First-principles data

formula & symmetry & system & functional & result & lab value \\
\hline
rock salt magnesium selenide & - & under an applied pressure of 1.5 GPa & r2SCAN & average lattice thermal conductivity at room temperature 14.26 W/(m·K); average κ$_L$ at room temperature (isotopically pure) 14.79 W/(m·K) & - \\
AlScN$_2$ & P3m1, No. 156 & (0001) in-plane biaxial strain of -0.8% & PET-OMAD-S (machine-learned potential) & average lattice thermal conductivity at room temperature 64.56 W/(m·K); lattice thermal conductivity perpendicular to the c axis at room temperature 76.76 W/(m·K); lattice thermal conductivity in the c direction at room temperature 40.15 W/(m·K); average κ$_L$ at room temperature (isotopically pure) 64.60 W/(m·K) & - \\
Ba2ZrSnO6 & Fm-3m & - & PBEsol & average lattice thermal conductivity at room temperature 6.213 W/(m·K); average κ$_L$ at room temperature (isotopically pure) 6.264 W/(m·K) & - \\
Mg3ZnO4 & Pm-3m & - & r2SCAN & average lattice thermal conductivity at room temperature 25.32 W/(m·K); average κ$_L$ at room temperature (isotopically pure) 26.43 W/(m·K) & - \\
magnesium monoxide (MgO) & P4$_2$/mnm, No. 136 & - & PET-MAD-S 1.6+D3(BJ) (machine-learned potential) & average lattice thermal conductivity at room temperature 77.11 W/(m·K); lattice thermal conductivity perpendicular to the c axis at room temperature 68.88 W/(m·K); lattice thermal conductivity in the c direction at room temperature 93.57 W/(m·K); average κ$_L$ at room temperature (isotopically pure) 84.05 W/(m·K) & MgO (Fm-3m): thermal conductivity 42 W/(m K) (ceramic, 293 K, commercial material), thermal conductivity 37.7 W/(m K) (298 K), thermal conductivity 60 W/(m K) (295 K) \\
lithium tetraselenophosphate (Li$_3$PSe$_4$) & P-43m, No. 215 & - & r2SCAN & average lattice thermal conductivity at room temperature 1.537 W/(m·K); average κ$_L$ at room temperature (isotopically pure) 1.559 W/(m·K) & - \\
HgLi$_4$N$_2$ & R-3m, No. 166 & - & r2SCAN & average lattice thermal conductivity at room temperature 5.405 W/(m·K); lattice thermal conductivity perpendicular to the c axis at room temperature 4.694 W/(m·K); lattice thermal conductivity in the c direction at room temperature 6.827 W/(m·K); average κ$_L$ at room temperature (isotopically pure) 5.476 W/(m·K) & - \\
half-Heusler PtScSb & - & - & PET-MAD-S 1.6 (machine-learned potential) & average lattice thermal conductivity at room temperature 12.70 W/(m·K); average κ$_L$ at room temperature (isotopically pure) 12.78 W/(m·K) & - \\
Mg3NSb & Pm-3m & at 2 GPa & PET-OMat-S (machine-learned potential) & average lattice thermal conductivity at room temperature 7.714 W/(m·K); average κ$_L$ at room temperature (isotopically pure) 7.917 W/(m·K) & - \\
famatinite-type GaIn$_3$As$_4$ & - & - & PET-OMat-S (machine-learned potential) & average lattice thermal conductivity at room temperature 13.81 W/(m·K); lattice thermal conductivity perpendicular to the c axis at room temperature 14.13 W/(m·K); lattice thermal conductivity in the c direction at room temperature 13.15 W/(m·K); average κ$_L$ at room temperature (isotopically pure) 13.83 W/(m·K) & Ga0.25In0.75As (alloy, F-43m): thermal conductivity 0.08 W/(cm K) (polycrystal, 300 K) \\
zinc monoxide (ZnO) & F-43m, No. 216 & +3% uniaxial strain parallel to [001] & PET-OMat-S (machine-learned potential) & average lattice thermal conductivity at room temperature 51.61 W/(m·K); lattice thermal conductivity perpendicular to the c axis at room temperature 49.18 W/(m·K); lattice thermal conductivity in the c direction at room temperature 56.47 W/(m·K); average κ$_L$ at room temperature (isotopically pure) 56.56 W/(m·K) & unstrained ZnO (P63mc): thermal conductivity 60 W/(m K) (ceramic, 298 K, 0.5% porosity), thermal conductivity 54 W/(m K) (single crystal, along c, 300 K); unstrained ZnO (wurtzite, P63mc): thermal conductivity 60 W/(m K) (in the basal plane) \\
zinc blende cadmium monosulfide & F-43m, No. 216 & -2% uniaxial strain parallel to [001] & PET-OMAD-S (machine-learned potential) & average lattice thermal conductivity at room temperature 16.46 W/(m·K); lattice thermal conductivity perpendicular to the c axis at room temperature 16.70 W/(m·K); lattice thermal conductivity in the c direction at room temperature 15.99 W/(m·K); average κ$_L$ at room temperature (isotopically pure) 17.39 W/(m·K) & unstrained CdS (P63mc): thermal conductivity 20 W/(m K) (300 K, approximate); unstrained CdS (greenockite, P63mc): thermal conductivity 14 W/(m K) (in the basal plane), thermal conductivity 16 W/(m K) (along c) \\
ZnMg$_2$As$_2$ & P3m1, No. 156 & (0001) in-plane biaxial strain of -1.5% & PET-MAD-S 1.6 (machine-learned potential) & average lattice thermal conductivity at room temperature 1.929 W/(m·K); lattice thermal conductivity perpendicular to the c axis at room temperature 2.331 W/(m·K); lattice thermal conductivity in the c direction at room temperature 1.125 W/(m·K); average κ$_L$ at room temperature (isotopically pure) 1.948 W/(m·K) & - \\
antifluorite disodium selenide & Fm-3m, No. 225 & - & r2SCAN & average lattice thermal conductivity at room temperature 5.611 W/(m·K); average κ$_L$ at room temperature (isotopically pure) 5.685 W/(m·K) & - \\
hexagonal lanthanum sesquioxide & P-3m1, No. 164 & - & PET-MAD-S 1.6+D3(BJ) (machine-learned potential) & average lattice thermal conductivity at room temperature 3.915 W/(m·K); lattice thermal conductivity perpendicular to the c axis at room temperature 4.221 W/(m·K); lattice thermal conductivity in the c direction at room temperature 3.303 W/(m·K); average κ$_L$ at room temperature (isotopically pure) 3.916 W/(m·K) & - \\
Cd$_4$TeS$_3$ & P-43m, No. 215 & - & PET-OMAD-S (machine-learned potential) & average lattice thermal conductivity at room temperature 5.811 W/(m·K); average κ$_L$ at room temperature (isotopically pure) 5.918 W/(m·K) & - \\